Formula & Symmetry & Method & Cell volume per atom [A^3/atom] & observed \\
\hline
Ba$_{3}$Mg$_{2}$In$_{2}$ & Pbcm, orthorhombic & r²SCAN & 38 & - \\
La$_{4}$YMg$_{5}$ & P4/mmm, tetragonal & r²SCAN & 31 & - \\
La$_{3}$Sb$_{2}$Se & Immm, orthorhombic & r2SCAN+rVV10 & 33 & - \\
LaMoB$_{3}$ & P2$_{1}$/m, monoclinic & r²SCAN & 12 & - \\
Ti$_{2}$Pd$_{3}$Pt & Cmmm, orthorhombic & r²SCAN & 15 & - \\
In$_{5}$Se$_{5}$Br & Pmn2$_{1}$, orthorhombic & r2SCAN+rVV10 & 27 & volume 26.48 Å³/atom (diffraction) \\
MgMoO$_{4}$ & P2/c, monoclinic & r²SCAN & 12 & MgMoO4 (C2/m): volume 13.23 Å³/atom (293 K, diffraction) \\
YNiZn11 & C2/m & r²SCAN & 15 & - \\
Cs$_{3}$Pb$_{2}$I$_{5}$Cl$_{2}$ & I4/mmm, tetragonal & r2SCAN+rVV10 & 48 & - \\
VMoCrMn & F-43m, cubic & r²SCAN & 13 & - \\
CdGaAlSe$_{3}$S & P1, triclinic & r2SCAN+rVV10 & 25 & - \\
LuAgSn & P-62m & r²SCAN & 23 & - \\
MgS$_{2}$O$_{6}$·6H$_{2}$O & P-1, triclinic & r2SCAN+rVV10 & 10 & - \\
WFeIr6 & P4/mmm & r²SCAN & 14 & - \\
CuAg$_{2}$Au$_{8}$ & C2/m, monoclinic & r²SCAN & 17 & - \\
CaFeIrGe$_{2}$ & I-4m2, tetragonal & r²SCAN & 17 & - \\